According to PET-OMat-S (machine-learned potential), rhombohedral InSbSe$_{2}$ (R$\bar{3}$m) has a formation energy of -0.31 eV per atom. According to MS0, MAX-phase niobium gallium carbide has a density of states within about 0.2 eV of the Fermi level of 0.418 states/eV per atom. At the r2SCAN+D3(BJ) level, AuHS (Aem2) shows a volume of 17.9 Å³ per atom. According to GGA-PBEsol, tetragonal Na$_{2}$SbO$_{3}$F (I4mm) has a volume of 13.2 Å³ per atom. At the PET-OMAD-S (machine-learned potential) level, AgAlSiSe4 (I-4) shows an elastic constant C44 of 27.46 GPa, a highest zone-centre vibration of the computed cell of 416.1 cm⁻¹, a Poisson's ratio (Hill average) of 0.270, a longitudinal speed of sound in a polycrystal of 3.645 km/s, a transverse speed of sound in a polycrystal of 2.046 km/s and an elastic Debye temperature of 236.0 K. According to SG4, monoclinic Ba$_{2}$CN$_{2}$BrCl (Cm) has a static dielectric constant of 8.5. According to GGA-PBEsol, tetragonal ordered Mg$_{0.5}$Zn$_{0.5}$O (P$\bar{4}$m2) (+2% equibiaxial strain in (001), other strain components zero) has an energy relative to the unstrained cell of 7.542 meV/atom and a mean in-plane stress, positive in tension of 5.192 GPa. According to PBEsol+D3(BJ), monoclinic Li$_{3}$BrICl (Cc) (remark: doubtful: it includes the strain energy of another functional's geometry) has a formation energy of -1.71 eV per atom. At the MACE-MPA-0 (machine-learned potential) level, beta-zirconium monosilicide (Cmcm) (biaxial ε$_{∥}$ = +2%, (010) plane) (remark: without LO-TO splitting) shows a highest zone-center phonon frequency of 324 cm⁻¹. At the GGA-PBEsol level, trigonal In$_{2}$GaTe$_{3}$ (P$\bar{3}$m1) (biaxial ε$_{∥}$ = -2%, (0001) plane) shows a calculated band gap of 0.00 eV. At the revPBE0 level, trigonal TlCaRhI$_{6}$ (P312) (remark: without LO-TO splitting) shows a highest zone-center phonon frequency of 199 cm⁻¹. According to optB88-vdW, Ca2Rh3Ni (R-3m) has a density of states within about 0.2 eV of the Fermi level of 0.887 states/eV per atom. At the PET-MAD-S 1.6+D3(BJ) (machine-learned potential) level, hexagonal Al$_{5}$C$_{3}$N (P6$_{3}$mc) (biaxial ε$_{∥}$ = -2%, (0001) plane) shows a volume of 10.8 Å³ per atom. When unstrained Al5C3N (P63mc) is measured, the volume is 11.22 Å³/atom (diffraction). At the TM level, tetragonal ordered CdS$_{0.5}$Se$_{0.5}$ (I4$_{1}$/amd) (remark: doubtful: the gap is so narrow that the bands may be crossed or inverted) shows a calculated band gap of 0.13 eV. According to DFT-LDA, monoclinic CdZn$_{2}$S$_{3}$ (Cc) (remark: doubtful: it includes the strain energy of another functional's geometry) has a formation energy of -0.79 eV per atom. At the GGA-PBEsol level, rhombohedral PtAu (R$\bar{3}$m) shows an elastic Debye temperature of 220.7 K. According to optPBE-vdW, orthorhombic Ge$_{2}$SiC (Pmm2) has a density of states within about 0.2 eV of the Fermi level of 0.234 states/eV per atom and a mean Fermi velocity of 8.782 10⁵ m/s. At the PET-OMat-S (machine-learned potential) level, trigonal Ba$_{3}$P$_{2}$ (tribarium diphosphide) (P$\bar{3}$m1) shows a volume of 36.5 Å³ per atom. At the HSE06 hybrid DFT level, cubic MnRuCoAl (F$\bar{4}$3m) (remark: doubtful; without LO-TO splitting) shows a highest zone-center phonon frequency of 287 cm⁻¹. At the PET-OMat-S (machine-learned potential) level, Sn2Si3C4Ge (R3m) (at 6 GPa) shows a lowest optical phonon at the zone centre (negative if imaginary) of 67.08 cm⁻¹. According to GGA-PBEsol, tetragonal RbLiMoO$_{4}$ (lithium rubidium molybdate) (I$\bar{4}$) (remark: without LO-TO splitting) has a highest zone-center phonon frequency of 916 cm⁻¹. At the GGA-PBEsol level, rhombohedral ordered Cd$_{0.6}$Zn$_{0.4}$S (R3m) shows a volume of 22.4 Å³ per atom. At the HSE06 hybrid DFT level, cubic TiPd$_{2}$In (Fm$\bar{3}$m) (remark: doubtful: it includes the strain energy of another functional's geometry) shows a formation energy of -0.72 eV per atom. At the AM05 level, tetragonal V$_{2}$Sn (I4/mmm) shows a formation energy of -0.13 eV per atom.